Benchmark for 3R alpha-In2Se3

Formation energy: calculated: r²SCAN+rVV10 -0.65 eV/atom | expt.: -275.8 kJ/mol, or -0.5717 eV/atom (formation enthalpy, recommended value from an assessment of experiments)
Band gap: calculated: r²SCAN+rVV10 1.06 eV | expt.: 1.25 eV (alpha (3R), rhombohedral layered, 300 K, scanning tunnelling spectroscopy); 1.42 eV (alpha, 3R rhombohedral, single crystal, UV-vis absorption); 1.4 eV (alpha, layered rhombohedral (3R), photoluminescence)
Volume: calculated: r²SCAN+rVV10 29.67 Å³/atom | expt.: 27.25 Å³/atom (diffraction)